Calculated properties

compound & symmetry & case & observed & theory & remark & ionization potential (IP) [eV] \\
\hline
strontium zirconium titanium oxide (Sr$_{2}$ZrTiO$_{6}$) & I4/m, #87 & (100) surface plane, 5.6 Å film & - & DFT (PBEsol) & - & 5.42 \\
silica & C222$_{1}$, #20 & (110) surface plane, 4.4 Å film & SiO2 (amorphous): ionisation energy = 9.4 eV & DFT (PBE) & - & 8.33 \\
wurtzite cadmium sulfide & - & (10$\bar{1}$0) surface plane, 10.7 Å film & CdS (P63mc): ionisation energy = 7.26 eV (photoemission) & r2SCAN meta-GGA & - & 6.19 \\
gallium fluoride & R$\bar{3}$c, #167 & (10$\bar{1}$0) surface plane, 5.7 Å film & - & DFT (PBEsol) & - & 9.73 \\
wurtzite ZnSe & P63mc & (10-10) surface, 13.8 Å film & ZnSe (F-43m): ionisation energy = 6.7 eV (sum of band gap and electron affinity) & DFT (PBE) & - & 5.65 \\
HfSSe & P3m1, #156 & ultrathin sheet, 2 layers & - & RPBE & - & 5.63 \\
SnGeSiN$_{4}$ & P2$_{1}$/m, #11 & (010) surface plane, 4.7 Å film & - & HSE03 & - & 6.31 \\
Hg$_{2}$ZnTeS$_{2}$ & Imm2, #44 & (100) surface plane, 6.4 Å film & - & DFT (PBE) & - & 5.58 \\
Mg$_{2}$PCl & P$\bar{6}$m2, #187 & (11$\bar{2}$0) surface plane, 11.2 Å film & - & DFT (PBE) & - & 4.90 \\
ordered Hf$_{0.5}$Ti$_{0.5}$O$_{2}$ & P2/c, #13 & (001) surface plane, 5.1 Å film & - & DFT (PBE) & - & 6.11 \\
ordered AlAs$_{0.75}$Sb$_{0.25}$ & Cm, #8 & (010) surface plane, 8.2 Å film & - & r2SCAN meta-GGA & - & 5.49 \\
In$_{3}$PAs$_{2}$ & Imm2, #44 & (100) surface plane, 8.5 Å film & - & HSE06 hybrid DFT & - & 5.40 \\
ordered Al$_{0.5}$Ga$_{0.5}$P & P3m1, #156 & (11$\bar{2}$0) surface plane, 3.9 Å film & - & HSE06@PBE & - & 6.37 \\
r-boron nitride & - & ultrathin sheet, 4 layers & - & r2SCAN meta-GGA & doubtful & 5.72 \\
cadmium mercury beryllium telluride (CdHgBeTe$_{3}$) & P3m1, #156 & (11$\bar{2}$0) surface plane, 8.9 Å film & - & DFT (PBE) & - & 5.21 \\
Ga$_{4}$PAsSb$_{2}$ & Cm, #8 & (010) surface plane, 10.3 Å film & - & RPBE & - & 4.58 \\
ordered GeTe$_{0.75}$Se$_{0.25}$ & - & ultrathin sheet & - & DFT (PBE) & - & 4.32 \\
Mg3Zn3SSe5 & Cm & (010) surface, 18.5 Å film & - & HSE06@PBE & - & 6.63 \\
ordered Sc$_{0.8}$In$_{0.2}$N & I4/mmm, #139 & (110) surface plane, 9.1 Å film & - & r2SCAN meta-GGA & - & 3.95 \\
MnBi$_{2}$S$_{2}$Te$_{2}$ & R3m, #160 & ultrathin sheet, 1 layer & - & DFT-LDA & doubtful & 4.39 \\
alpha-cristobalite-like carbon dioxide & - & (001) surface plane, 4.2 Å film & - & r2SCAN meta-GGA & - & 9.41 \\
ordered InSe$_{0.5}$S$_{0.5}$ & R3m, #160 & ultrathin sheet, 4 layers & - & PBE+D3(BJ) & doubtful & 5.32 \\
Ga2AsSb & P3m1 & (11-20) surface, 6.3 Å film & - & DFT (PBE) & - & 5.02 \\
t-zirconia & - & (100) surface plane, 7.2 Å film & - & r²SCAN+rVV10 & doubtful: the cells may differ in a second way, such as a distortion that only some of them made, so their differences needn't come from the stated change & 6.33 \\
AlNbO4 & Pnc2 & (010) surface, 6.9 Å film & - & r2SCAN meta-GGA & - & 7.88 \\
layered hexagonal aluminum nitride & P6$_{3}$/mmc, #194 & (0001) surface plane, 10.5 Å film & AlN (P63mc): ionisation energy = 9.5 eV (air-exposed epitaxial film, unchanged after sputter and anneal, synchrotron ARUPS) & DFT (PBE) & - & 5.34 \\
AlInGa4As6 & Cm & (010) surface, 12.2 Å film & - & DFT-LDA & - & 5.14 \\
InGaN2 & Pmc21 & (010) surface, 17.7 Å film & - & HSE06@PBE & - & 5.87 \\
perovskite barium zirconium sulfide & - & (001) surface plane, 10.6 Å film & - & DFT (PBE) & - & 5.75 \\
indium monosulfide & - & P$_{\mathrm{S}}$ center in a sheet, 12.5% P & - & HSE06 hybrid DFT & doubtful & 6.56 \\
antifluorite sodium oxide & - & (111) surface plane, 19.2 Å film & - & DFT (PBE) & - & 2.75 \\
calcium lead fluoride (CaPbF$_{4}$) & P2$_{1}$/m, #11 & (010) surface plane, 5.6 Å film & - & DFT (PBEsol) & - & 6.35 \\